DFT results

| Crystal | Space group | System | measured | Theory | Remark | Calculated bandgap energy [eV] |
|---|---|---|---|---|---|---|
| HfZr3Ti3Tl | P3m1, No. 156 | - | - | SCAN | - | 0.0 |
| C20H20S2 | P-1, No. 2 | - | - | GW (G0W0@HSE06) | - | 4.8 |
| C14H4S12 | P-1, No. 2 | at 4 GPa | - | r2SCAN+D3(BJ) | doubtful: the cell isn't fully relaxed | 0.8 |
| NbTe2 | P-6m2, No. 187 | -3% uniaxial strain along [1-100], other dimensions held | unstrained NbTe2 (C2/m): band gap 0 eV (a metal, no gap) | HISS | - | 0.0 |
| Rb3Na6SbAs2O12 | I222, No. 23 | - | - | TASK | - | 5.0 |
| VZr3S7Se | P3m1, No. 156 | - | - | PBEsol+DMFT | - | 0.0 |
| Ag2InAsS4 | I-4 | - | - | HSE06 | - | 1.8 |
| C3H6N2S | P2_1/c, No. 14 | - | - | r2SCAN+D4 | doubtful: the cells may differ in a second way, such as a distortion that only some of them made, so their differences needn't come from the stated change | 3.9 |
| Ag2MnSeO6 | R3, No. 146 | spins parallel | - | r²SCAN | - | 0.5 |
| BaTa3O8 | C2/m, No. 12 | - | - | BEEF-vdW | - | 0.0 |
| AgSbGa2S5 | - | two-dimensional crystal, +1% biaxial strain in its plane | - | PBEsol | - | 0.0 |
| Sr2RuRhO6 | R-3 | - | - | HSE06 | doubtful | 1.3 |